## Zn4Te3Se in P-43m
PET-OMat-S+D3(BJ) (machine-learned potential) results
V/N: 27 Å³/atom

## strontium calcium copper oxide (SrCaCu2O4) in I4/mmm, tetragonal
PW91 results
V/N: 13 Å³/atom

## hexagonal SnPt
r2SCAN results
V/N: 20 Å³/atom
expt.: volume = 19.81 Å³/atom (diffraction)

## Cs2AgAuCl6 in Fm-3m
PET-OMat-S (machine-learned potential) results
V/N: 28 Å³/atom
expt.: volume = 28.53 Å³/atom (diffraction)